Simulation summary

Tm3Fe7C2 (P63/mmc) by PBE => volume 13.0 Å3/atom
wurtzite BAs (P63mc), -2% biaxial strain in the (0001) plane by PBE => static dielectric constant 9.7
SiSn (R-3m) by LDA => electronic DOS in a window of about ±0.2 eV centered on the Fermi energy 0.164 states/eV per atom
LiAg2CuSe2 (P-6m2) by LDA (remark: doubtful: it includes the strain energy of another functional's geometry) => ΔE_f -0.27 eV per atom
Ga4TeSeS2, sheet, +1% biaxial strain in its plane by PBEsol+D3(BJ) => hole conductivity effective mass (directional harmonic mean) 0.197 m₀, E_strained − E_unstrained 1.439 meV atom⁻¹, average in-plane stress σ_2D (+ tensile, − compressive) 0.922 N/m
ScBN2 (Pmm2) by optB88-vdW (remark: doubtful) => hole conductivity effective mass (directional harmonic mean) 0.760 m₀
AgCu₇O₄ (R3̄m) by MACE-MPA-0 (machine-learned potential) (remark: doubtful: it relaxed to a cell whose proportions differ from the given one's by over 8%) => ΔE_f -0.45 eV per atom
Se (P3₁21) by PBE+D3(BJ) => calculated E_g 0.45 eV [lab value: band gap = 1.74 eV (hexagonal, 300 K)]
ZrNbCN (P4/mmm), +2.4% biaxial strain in the (001) plane by LDA => electronic DOS in a window of about ±0.2 eV centered on the Fermi energy 0.371 states/eV per atom, average band velocity magnitude at E_F 7.715 10⁵ m/s
TaMoCuAl5 (P4/mmm) by SevenNet-0 (machine-learned potential) => minimum optical phonon frequency ω_min at the Γ point (imaginary modes negative) 77.41 cm-1
GaAl₂N₂As (I4̄m2) by LDA => electronic DOS in a window of about ±0.2 eV centered on the Fermi energy 0.145 states/eV per atom
Pb₂HfTiO₆ (P4/mmm) by SCAN (remark: doubtful: it includes the strain energy of another functional's geometry) => ΔE_f -2.69 eV per atom
antiperovskite Mn₃GaC by PBEsol => volume 10.7 Å3/atom [lab value: volume = 11.83 Å³/atom (diffraction)]
V3PtSi4 (Pm) by r2SCAN (remark: doubtful: it includes the strain energy of another functional's geometry) => ΔE_f -0.31 eV per atom
GaSc4N5 (R3m) by PBE => density 3.779 g/cc, mean nearest-neighbour (NN) spacing 2.068 Å, lattice parameter a 3.409 Å, c-axis length 41.85 Å, avg. NN distance at the Sc site (4 neighbors) 2.102 Å
Be2Zn3S4Se (R3m) by r2SCAN => hole conductivity effective mass (directional harmonic mean) 0.511 m₀